DFT results

Formula	Symmetry	Case	Method	Remark	Result	measured
Ta(110) with Al on 1/4 of the lattice sites of the first layer	-	-	r2SCAN+rVV10	the added element's arrangement is assumed	d-band center of surface-layer Ta relative to the Fermi level 1.15 eV	-
substoichiometric polar Pca2_1 Hf0.5Zr0.5O2 with uncompensated oxygen vacancies occupying 3.12% of the O sublattice	-	(111)-oriented film at -2% biaxial strain, single Hf16Zr16O62 special quasirandom structure	r2SCAN+rVV10	-	mass density ρ 8.458 g/cm3; effective frequency of the polar phonons 329 cm^-1	-
a-SiO2 functionalized with OH at 4.1 groups/nm²	-	In atom (bonded to 3 Cl, and to O of the surface) of intact adsorbed InCl3, surface concentration Γ = 0.69 nm⁻²	PBEsol ΔSCF on r2SCAN+rVV10 geometries	its lab check passed, but had no case like this; one small patch, and a learned potential made the glass; the surface is metastable, as it has a lower form; its calibration, in a metal, may not carry over	E_B(In 3d5/2) (adsorbate-free surface E_vac = 0, calibrated to one experimental line) 451.57 eV	-
the Σ13 (431)[-111] symmetric tilt grain boundary in CsCl-type RuAl	-	-	RPBE	not checked against measurements	grain-boundary energy, γ_GB 1.417 J m⁻²	-
a-Si3N4 with 4.3 NH2/nm² and 4.3 NH/nm²	-	dicarbonyl(methylcyclopentadienyl)(nitrosyl)molybdenum adsorbed on a full inhibitor layer of acetylacetone (enol) (bound by Hacac + NH2* → C5H7O2* + NH3; 3.4 per nm²), cell footprint 1.16 nm²	r2SCAN+rVV10	not checked against measurements; one patch of a glass that a learned potential made; the slab has a lower form	ΔE_ads for the molecularly adsorbed state (negative = stable) -0.64 eV	-
the reaction AlHF2* → AlF2* + H* on Al/Rh-terminated RhAl(110)	-	-	r2SCAN+rVV10//rev-vdW-DF2	the same calculation in rev-vdW-DF2 missed its lab check	reaction barrier measured from the adsorbed reactant 0.04 eV; transition-state energy referenced to the vapour-phase reactant -2.99 eV	-
reaction CuCl(N2)(g) + e⁻ → Cu(N2)⁺(g) + Cl⁻(g) + e⁻	-	-	r2SCAN-D4//ωB97X-D3(BJ)	not checked against measurements	thermodynamic energy threshold E_thr at 0 K 8.56 eV	-
hydrogenated silicon-rich silicon nitride (SRN, a-SiN:H, H atomic fraction 13%) represented by Si52N56H16	-	reaction Si-H + H2O → Si-OH + H2 of one molecule with one Si-H bond, at one 1.49 Å bond picked for a low transition state, with the attacked Si bonded to 1 H, 2 N and 1 Si, and the leaving H to 1 Si	r2SCAN+rVV10	barely checked against measurements; the glass is a bond-switching model; probably about 0.2 eV too low, to judge by coupled cluster on molecules	transition state energy E_TS (referenced to the free gas and pristine glass) 0.64 eV; activation energy E_a from the lowest-energy pre-reaction state at the bond 0.67 eV	-
GaN (gallium nitride)	-	Na at the Ga position, charge -2, atom: N with 3 Ga at 1.86 to 1.87 Å and 1 Na at 2.20 Å, 2.2 Å from the defect	HSE06 ΔSCF on r2SCAN geometries	such values missed their lab check	N 1s core-level binding energy shift from the defect-free crystal -1.97 eV	-
Cu2O(100) surface bearing 5.6 bridging OH groups per nm², representing the native oxide of copper	-	MoCl5 adsorbed on a full inhibitor layer of ethanol (bound by EtOH + OH* → C2H5O* + H2O; 5.6 per nm²), less one molecule per cell,, at a gas pressure of 10 Pa, in a 1.43 nm² simulation cell	transition-state theory on r2SCAN+rVV10	not checked against measurements; with estimated vibrations	log10 θ_eq of the intact molecule at 400 °C, neglecting reactions -0.1	-
Si(100)-(2×1):Cl with Cl–Si–Si–Cl dimers	-	F atom (bonded to Si of the surface; F-surface Si 1.58 Å; one of 2 alike) of reacted NF3 (split into N (on Si) and 3 × F (on Si)), surface concentration Γ = 0.85 nm⁻²	PBEsol ΔSCF on r2SCAN+rVV10 geometries	other products may be lower	E_B(F 1s) (adsorbate-free surface E_vac = 0, calibrated to one experimental line) 691.70 eV	-
the second transition state in the aqueous cleavage of the Si-Si bond of SiHF2-SiH3 (a cluster model of silicon) by F⁻	-	3 further explicit waters, etchant at 1 mol/L, associative path; at this point: Si-O forms	ωB97M-V/SMD//B3LYP-D4	-	Wiberg index of the scissile Si–Si bond to the leaving group 0.86; IAO charge on the central Si atom 1.37 e; partial charge on the leaving silicon from intrinsic atomic orbital analysis 0.24 e; Wiberg bond order of the Si–O bond being formed 0.20	-
gaseous IrClBr⁺	-	quintet, cation of: bromochloroiridium	ωB97X-D3(BJ)	a ground state's spin is unsure	zero point energy (ZPE) 0.050 eV	-
Rh(hfac)(CO)2 adsorbed on Rh(111)	-	hfac: hexafluoroacetylacetonate	detailed balance with unit sticking on optB88-vdW//rev-vdW-DF2	the same calculation in rev-vdW-DF2 missed its lab check on binding energies	log10 k_des (s⁻¹) at 200 °C -16.9; log10 k_des (s⁻¹) at 300 °C -10.5; log10 k_des (s⁻¹) at 400 °C -6.1	-
amorphous mixed oxide of indium, gallium and zinc in the atomic proportions 2:1:1	-	O atom (neighbours In at 2.11 Å (which has 4 O), In at 2.16 Å (5 O), In at 2.25 Å (6 O), In at 2.33 Å (6 O); 2.88 Å from the defect) at interstitial H (charge 0; as H on metal; nearest metals In at 1.9 Å, Ga at 2.5 Å, In at 3.0 Å, Zn at 3.2 Å and In at 3.3 Å)	r²SCAN	a learned potential made the glass; the structure isn't a minimum in HSE06; this form is never the stable one in HSE06	¹⁷O isotropic hyperfine coupling constant -8.0 MHz; ¹⁷O hyperfine tensor eigenvalue closest to zero 6.6 MHz; intermediate-magnitude principal component of the oxygen-17 hyperfine interaction 6.9 MHz; largest-magnitude ¹⁷O A-tensor principal component -37.5 MHz	-
an antiparallel bilayer of SnSe2 sliding from AbC AcB to AbC BaC stacking	-	sites lettered from the bottom, anions in capitals	r2SCAN+rVV10	this method missed its lab check	shear domain wall width (Frenkel-Kontorova model) 3.60 nm	-
oxygen vacancy in an O-excess (6.2 nm⁻²) stack of amorphous Al2O3 between W(110) electrodes	-	in a-Al2O3, 3.6 Å from the outermost atomic plane of the electrode at interface 2, coordinated by 3 Al, 8.8×10¹³ cm⁻²	LAK	one site in one model; only metastable here; only its sign was checked against measurements	shift of the metal/oxide barrier for electrons (positive toward higher effective work function) -0.10 eV	-
bixbyite In2O3	Ia-3, #206	As interstitial defect, q = +3	PBEsol (partly with r2SCAN force constants) + T-matrix	not checked against measurements; the defect's scattering is probably a little low; a weak resonance can come from the cell's size; rough, as an atom is too loosely held to be harmonic	phonon-scattering resonance frequency f_res 0.80 THz	-
GaAs (gallium arsenide)	-	I at the As position, N_defect = 1e20 cm^-3, charge state +2, free-carrier scattering omitted	r2SCAN + T-matrix and Boltzmann transport	this method missed its lab check on dopants that give free carriers	mode-averaged phonon scattering rate at 0.5 THz due solely to defect-induced mass disorder 0.0063 ns⁻¹; mode-averaged phonon scattering rate at 1 THz due solely to defect-induced mass disorder 0.13 ns⁻¹; mode-averaged phonon scattering rate at 1.5 THz due solely to defect-induced mass disorder 1.2 ns⁻¹; mode-averaged phonon scattering rate at 2 THz due solely to defect-induced mass disorder 10 ns⁻¹; mode-averaged phonon scattering rate at 3 THz due solely to defect-induced mass disorder 6.2 ns⁻¹; mode-averaged phonon scattering rate at 4 THz due solely to defect-induced mass disorder 3.4 ns⁻¹	-
the gas-phase reaction AlCl3(C2H4) → AlCl3 + C2H4	-	-	a collision-limit estimate on ωB97M(2)//PBE0-D3(BJ)	not checked against measurements	maximum possible log10 k∞ at 200 °C, k∞ in s⁻¹ 11.1; maximum possible log10 k∞ at 300 °C, k∞ in s⁻¹ 12.1; maximum possible log10 k∞ at 400 °C, k∞ in s⁻¹ 12.7	-
Ta2N (tantalum nitride)	P-31m, #162	-	rev-vdW-DF2	not checked against measurements	formation energy per atom -1.01 eV/atom	formation enthalpy -270.7 kJ/mol (298.15 K, combustion bomb calorimetry)
4H-SiC	P63mc, #186	Ar_i diffusion, path: the lowest for long-range travel within one plane, charge 0	r²SCAN	it may have changed its form; not checked against measurements	diffusion barrier at +2% equibiaxial strain in the (001) plane 2.055 eV	-
substitutional Ta at a lattice site 0.8 Å below the stepped Ru(10-15) surface	-	-	RPBE on rescaled rev-vdW-DF2 geometries	the same calculation in rev-vdW-DF2 missed its lab check on pure metals	formation energy of substitutional Ta on the Ru site (referenced to the elemental solids) -1.05 eV; energy of segregation from the corresponding site 3.9 Å deep to this site (negative if favorable) -0.17 eV	-
W(110), with half a layer of O in threefold hollows (2×1)	-	MoF6 adsorbed, 1.13 nm² cell	rev-vdW-DF2//r2SCAN+rVV10	not checked against measurements; includes a rearrangement of the surface	ΔE_ads for the molecularly adsorbed state (negative = stable) -1.22 eV	-
perovskite modification of LaAlO3	-	I4/mcm film in (001) orientation, strained -2% along both in-plane directions	r2SCAN+rVV10	not checked against measurements	effective coordination number (ECN) of aluminum 6; maximum deviation of aluminum from its ideal crystallographic position 0.00 Å; maximum deviation of oxygen from its ideal crystallographic position 0.20 Å	-
polar orthorhombic (Pca21) Hf0.5Zr0.5O2 with Ga on 6.25% of the cation sites and compensating vacancies on 1.56% of the O sites	-	(001) film at -1% biaxial strain, one quasi-random Hf15Zr15Ga2O63 cell, single domain, axis 1 the long one and 3 along the polarization as counted from fluorite	r²SCAN	not checked against measurements	effective d33 of a film clamped by its substrate, along the film normal -1.89 pm/V	-
gaseous InF(NH2)	-	name: amidofluoroindium	r2SCAN-D4//ωB97X-D3(BJ)	not checked against measurements	vertical ionisation energy (VIE) 8.83 eV; IE_ad 7.85 eV; vertical electron affinity EA_v 1.86 eV; adiabatic electron affinity E_ea 2.26 eV; VDE of the anion 2.51 eV	-
reaction H2* → 2 H* on Al/Ni-terminated NiAl(110) precovered with 7.5 Cl per nm²	-	0.94 nm² of surface per periodic cell	rev-vdW-DF2	this method missed its lab check on clean surfaces' barriers	reaction barrier measured from the adsorbed reactant 0.09 eV; E_TS − E(separately adsorbed products) 0.54 eV; transition-state energy referenced to the vapour-phase reactant -0.11 eV	-
surface reaction cyclo[C(CH2CH3)(SiH)CHCHCHCH](ads) → cyclo[C(CH2CH3)(Si)CHCHCHCH](ads) + H(ads) on NiSi(111) with mixed Ni/Si termination	-	-	r2SCAN+rVV10//rev-vdW-DF2	the same calculation in rev-vdW-DF2 missed its lab check; the surface itself rearranges	reaction barrier measured from the adsorbed reactant 0.68 eV	-
MoO3(C2H3O2)(OH)²⁻ ion in water solution	-	distorted trigonal bipyramidal, singlet, ligand bound by 1 carboxyl O; ligand, in any protonation state: acetate	B3LYP-D4/C-PCM with no outer waters	-	maximum harmonic frequency ω_max 3702 cm^-1	-
amorphous In-Ga-Zn oxide (In:Ga:Zn = 1:1:2)	-	Ga atom (bonded to 4 O; 3.53 Å from the defect) at interstitial H (charge -1; as H on metal; nearest metals Zn at 1.7 Å, In at 1.9 Å, Zn at 3.2 Å, Ga at 3.3 Å and Ga at 3.3 Å)	HSE06 on r2SCAN geometries	such values missed their lab check; a learned potential made the glass; usually not the lowest form at this charge	NQCC C_Q for Ga-71 -13.5 MHz	-
oxygen vacancy near the a-HfO2/a-In2O3 interface	-	0.6 Å into the amorphous In2O3 from interface 1, total charge +2, reaction: H in the O vacancy + H on a nearby anion → the vacancy + H2	r²SCAN	one path at one site in one model; the reactants have a lower arrangement; only H's modes are counted; not checked against measurements	ZPE correction to E_a,fwd with ordinary hydrogen (protium) -0.106 eV; zero-point energy correction to the forward activation energy, with deuterium -0.075 eV; change in reverse barrier height due to zero-point energy, H case -0.017 eV; zero-point energy correction to the reverse barrier for deuterium -0.012 eV; ΔZPE of reaction for H -0.089 eV; ΔZPE of reaction for D -0.063 eV	-